DFT results

## Pb (Fm-3m), at 4 GPa
r2SCAN+rVV10 results
V/N: 28.4 Å³ per atom
experiment: Pb (Fm-3m) at ambient pressure: volume = 30.33 Å³/atom (diffraction)

## La2AsP (#123)
PET-OMAD-S (machine-learned potential) results
V/N: 28.1 Å³ per atom